Calculated properties

Task: estimate the DFT (LDA) result for CsNaCl2 (Cmcm) (remark: doubtful: it includes the strain energy of another functional's geometry).
Answer: enthalpy of formation -2.0 eV atom⁻¹

Q: What does r2SCAN+rVV10 give for hexagonal AlN (P6_3/mmc, No. 194) (remark: doubtful: it includes the strain energy of another functional's geometry)?
A: The enthalpy of formation is -1.4 eV atom⁻¹.
Measurements on AlN (P63mc) find a formation enthalpy of -80 kcal/mol (291 K).

Task: estimate the SevenNet-l3i5 (machine-learned potential) result for monoclinic Zn2MgO3 (C2, No. 5).
Answer: enthalpy of formation -1.8 eV atom⁻¹

Task: estimate the DFT-PBEsol result for rhombohedral MgTi (R-3m, No. 166).
Answer: enthalpy of formation 0.2 eV atom⁻¹

Task: estimate the MACE-MPA-0 (machine-learned potential) result for orthorhombic ZrHf2Se6 (Immm, No. 71).
Answer: enthalpy of formation -1.0 eV atom⁻¹

Task: estimate the PET-OMat-S (machine-learned potential) result for monoclinic ordered Hf0.25Ti0.75Si (Pm, No. 6) (Pm order with 30% unlike pairs).
Answer: enthalpy of formation -0.8 eV atom⁻¹

Task: estimate the DFT-PBE result for orthorhombic PtRuPd2Si8 (Pmm2, No. 25).
Answer: enthalpy of formation -0.3 eV atom⁻¹

Q: What does rev-vdW-DF2 give for tetragonal HfTi2PbS6 (P4/mmm, No. 123) (remark: doubtful: it includes the strain energy of another functional's geometry)?
A: The enthalpy of formation is -0.9 eV atom⁻¹.

Task: estimate the SevenNet-0 (machine-learned potential) result for cubic ordered SrTe0.75Se0.25 (Pm-3m, No. 221).
Answer: enthalpy of formation -1.8 eV atom⁻¹

Q: What does DFT (r2SCAN) give for wurtzite Si0.5Ge0.5 (P6_3mc, No. 186) (remark: doubtful: it includes the strain energy of another functional's geometry)?
A: The enthalpy of formation is 0.0 eV atom⁻¹.

Task: estimate the DFT-PBEsol result for Fe3CoS2Se2 (Pm).
Answer: enthalpy of formation -0.4 eV atom⁻¹

Task: estimate the PET-OMAD-S (machine-learned potential) result for rhombohedral Ti2N (R-3m, No. 166).
Answer: enthalpy of formation -1.5 eV atom⁻¹
Experimentally, Ti2N (P42/mnm) has a formation enthalpy of -397.4 kJ/mol, or -1.373 eV/atom (handbook value quoted as experimental).

Task: estimate the DFT-PBE result for hexagonal SrTaSe2 (P-6m2, No. 187) (remark: doubtful: it includes the strain energy of another functional's geometry).
Answer: enthalpy of formation -0.7 eV atom⁻¹

Task: estimate the vdW-DF-cx result for NbTaAl10 (P312).
Answer: enthalpy of formation -0.2 eV atom⁻¹

Q: What does DFT-PBE give for tetragonal Fe9Si4C2 (I-42m, No. 121)?
A: The enthalpy of formation is -0.1 eV atom⁻¹.

Q: What does DFT-PBE give for BaCaZr2O6 (P4/mmm)?
A: The enthalpy of formation is -3.2 eV atom⁻¹.

Task: estimate the DFT (LDA) result for monoclinic CuNiRh2 (Cm, No. 8).
Answer: enthalpy of formation 0.1 eV atom⁻¹

Q: What does DFT-PBEsol give for InBAsSb (R3m)?
A: The enthalpy of formation is 0.2 eV atom⁻¹.

Task: estimate the MACE-MPA-0 (machine-learned potential) result for RuPtNi2Ge4 (Pm).
Answer: enthalpy of formation -0.3 eV atom⁻¹

Q: What does DFT-PBE give for tetragonal GeInSbS4 (I-4m2, No. 119)?
A: The enthalpy of formation is -0.3 eV atom⁻¹.

Task: estimate the PW91 result for monoclinic AlB2N2Sb (Cm, No. 8) (remark: doubtful: it includes the strain energy of another functional's geometry).
Answer: enthalpy of formation -0.5 eV atom⁻¹

Task: estimate the PBE+D3(BJ) result for monoclinic ordered W0.5Mo0.5S2 (Pm, No. 6).
Answer: enthalpy of formation -1.0 eV atom⁻¹

Task: estimate the DFT (r2SCAN) result for TaVN2 (P4/mmm).
Answer: enthalpy of formation -1.2 eV atom⁻¹

Task: estimate the MS2 result for rhombohedral Cu4Co (R-3m, No. 166) (remark: doubtful: it includes the strain energy of another functional's geometry).
Answer: enthalpy of formation 0.0 eV atom⁻¹

Task: estimate the DFT-PBEsol result for triclinic La3CI5 (P-1, No. 2).
Answer: enthalpy of formation -1.5 eV atom⁻¹

Task: estimate the DFT-PBEsol result for tetragonal SnZrBa2O6 (P4/mmm, No. 123).
Answer: enthalpy of formation -2.9 eV atom⁻¹

Task: estimate the MACE-MPA-0 (machine-learned potential) result for rhombohedral ordered HgS0.6Se0.4 (R3m, No. 160).
Answer: enthalpy of formation -0.2 eV atom⁻¹

Q: What does DFT-PBE give for trigonal Ti2CrN3 (P-3m1, No. 164)?
A: The enthalpy of formation is -1.3 eV atom⁻¹.

Task: estimate the DFT-PBE result for hexagonal ZrN (P6_3/mmc, No. 194).
Answer: enthalpy of formation -1.7 eV atom⁻¹
When ZrN (Fm-3m) is measured, the formation enthalpy is -87 kcal/mol, or -1.89 eV/atom (298 K).

Task: estimate the DFT (r2SCAN) result for rhombohedral Co4WTi (R-3m, No. 166).
Answer: enthalpy of formation -0.1 eV atom⁻¹

Task: estimate the LAK result for cubic AlNiCo (F-43m, No. 216) (remark: doubtful: it includes the strain energy of another functional's geometry).
Answer: enthalpy of formation 0.1 eV atom⁻¹

Q: What does DFT-PBEsol give for tetragonal W5Ge3 (I4/mcm, No. 140)?
A: The enthalpy of formation is 0.1 eV atom⁻¹.